DFT results

formula; space group; system; functional; remark; result; expt.
AlInSc2N4; No. 123; -1.5% strain along the [001] axis, no transverse cell relaxation; PBEsol; -; "average nearest-neighbor distance 2.088 Å; minimum first-shell coordination distance d_min of In 2.223 Å; maximum first-shell In–neighbour separation r_max 2.376 Å"; -
titanium(IV) oxide (TiO2); No. 152; +1% strain along the [11-20] axis, no transverse cell relaxation; PET-MAD-S 1.6+D3(BJ) (machine-learned potential); -; "energy difference ΔE with respect to the unstrained lattice 0.522 meV per atom; uniaxial tensile stress (negative in compression) 0.897 GPa"; -
AuRbSe; No. 63; under biaxial strain of +1.6% in the (100) plane; GW (G₀W₀@PBEsol); -; theoretical minimum vertical band gap 3.122 eV; -
cesium tetrabromopalladate (Cs2PdBr4); No. 123; -; PBEsol; -; "lowest zone-center optical phonon frequency (negative if imaginary) 49.62 1/cm; average high-frequency dielectric constant 3.000; orientationally averaged refractive index in the long-wavelength limit 1.732"; -
AlCuCoTi; No. 99; -; WC; -; theoretical VBM–CBM gap 0.00 eV; -
Ru2NbTi; No. 51; under biaxial strain of +1% in the (001) plane; PET-OMAD-S (machine-learned potential); -; "energy difference ΔE with respect to the unstrained lattice 2.570 meV per atom; direction-averaged in-plane stress σip (positive for tension) 2.757 GPa"; -
GeSi7; No. 215; [111] axis strained uniaxially by -2%; GFN1-xTB (tight binding); -; cell volume per atom 22.0 Å³/atom; -
NbFePb2O6; No. 123; under biaxial strain of +0.8% in the (001) plane; r²SCAN; -; cell volume per atom 13.0 Å³/atom; -
GaAlMn6C2; No. 225; ↑↓↑↓ spin stacking of (111) planes; optB88-vdW; doubtful: it includes the strain energy of another functional's geometry; total energy relative to the ferromagnetically initialized calculation 8.68 meV per Mn atom; -
In; I41/amd; -; PBE; -; cell volume per atom 29.0 Å³/atom; In (I4/mmm): volume 26.14 Å³/atom (diffraction)
Al3Ga4P7; No. 160; under biaxial strain of +2% in the (0001) plane; PET-OMat-S (machine-learned potential); -; "energy difference ΔE with respect to the unstrained lattice 9.089 meV per atom; direction-averaged in-plane stress σip (positive for tension) 3.376 GPa"; -
TiKPBr2; No. 187; with the lattice vectors of KHfPBr2; PBEsol; -; "average nearest-neighbor distance 2.684 Å; mean distance between the titanium site and the 5 closest atoms 2.538 Å"; -
TaHfN2; No. 187; -; LDA+SOC; -; "N(E) within ~0.2 eV of EF 0.324 states/eV per atom; ⟨vF⟩ 4.836 10⁵ m/s"; -
Ag2HgTiO4; P-3m1; -; r²SCAN; -; N(E) within ~0.2 eV of EF 0.947 states/eV per atom; -
ZnSnO3; C2/m; +3.6% uniaxial strain along [010]; rigid-ion Morse (force field); -; "energy difference ΔE with respect to the unstrained lattice 10.82 meV per atom; uniaxial tensile stress (negative in compression) 7.819 GPa"; -
TiGeSiO6; No. 3; under biaxial strain of -2% in the (001) plane; r²SCAN; doubtful; average electron effective mass 3.16 m_0; -